First-principles data

tetragonal NiCo7Fe8 (P4/mmm), P = 3 GPa / PBE / change in volume -1.559 %
tetragonal NiCo2Si6 (I4/mmm), under biaxial strain of +0.8% in the (110) plane / vdW-DF2 / volume 14.2 Å³/atom
cubic InNdCa2 (Fm-3m) / MACE-MPA-0 (machine-learned potential) (remark: without LO-TO splitting) / top optical phonon 137 cm-1
monoclinic TaTiSi4 (P21/m) / PBE / calculated band gap 0.00 eV
tetragonal Ga4PAs2Sb (I-42m) / PBEsol / volume 23.3 Å³/atom
tetragonal NiCo2Fe (P4/mmm), ε_[100] = -2%, uniaxial / LDA / volume 10.1 Å³/atom
ScAlN2 (P-6m2), on the lattice of InAlN2 / r2SCAN (remark: without LO-TO splitting) / top optical phonon 633 cm-1
tetragonal BiWO4 (I41/a) / PBEsol / energy of formation -1.68 eV/atom
Ga6TeSe2S3, sheet / LDA / calculated band gap 1.72 eV
monoclinic Nb2TaN3 (P21/m), ε_[001] = +2%, uniaxial / PBE / density of states within about 0.4 eV of the Fermi level 0.422 states/eV per atom
2H-WTe2 / rVV10 (remark: doubtful) / hole mass (harmonic mean over directions) 1.253 m_e
tetragonal InScN2 (P4/nmm) / PBEsol / calculated smallest direct gap 0.574 eV
cubic Y2O3 (Ia-3) / HSE06@PBE / calculated band gap 5.79 eV; vs experimental value: band gap 5.6 eV (cubic)
cubic Co4MoTa (F-43m) / EAM (force field) / volume 13.0 Å³/atom
trigonal Al4Te2SeS (P3m1), P = 2 GPa / PBE+D3(BJ) / lowest optical phonon at the zone centre (negative if imaginary) 32.31 cm⁻¹
zinc-blende GaAs (F-43m) / optB88-vdW / volume 24.1 Å³/atom; vs experimental value: volume 22.59 Å³/atom (diffraction)
MoO3, nanosheet, biaxially strained in plane by +1% / LDA / ionization energy 8.83 eV
hcp Al (P63/mmc) / PBEsol / volume 16.4 Å³/atom; vs experimental value: Al (Fm-3m): volume 16.60 Å³/atom (diffraction)
monoclinic SiO2 (C2), under biaxial strain of -1.5% in the (001) plane / BKS (force field) / volume 17.4 Å³/atom; vs experimental value: unstrained SiO2 (P3121): volume 12.56 Å³/atom (diffraction)
body-centered tetragonal ZnO / LDA / bulk modulus 153 GPa; vs experimental value: ZnO (P63mc): bulk modulus 141.4 GPa
tetragonal CsO2, P = 6 GPa / r2SCAN / volume 19.5 Å³/atom; vs experimental value: CsO2 (I4/mmm) at ambient pressure: volume 24.55 Å³/atom (diffraction)
rhombohedral Bi2S3 (R-3m) / PBE+D3(BJ) / density 6.708 g/cm³ / mean distance to the nearest neighbour 2.778 Å / lattice constant a 4.013 Å / lattice constant c 27.39 Å / mean distance from the Bi site to its 6 nearest neighbours 2.848 Å; vs experimental value: Bi2S3 (bismuthinite, Pnma): density 6.643 g/cm³ (native mineral, specific gravity)
HfZrSe4 (C2/m), +2.25% shear strain between [010] and [001] / PBE+D3(BJ) (remark: without LO-TO splitting) / top optical phonon 238 cm-1
L21 AlRu2Nb / PBEsol / volume 14.4 Å³/atom; vs experimental value: volume 14.43 Å³/atom (diffraction)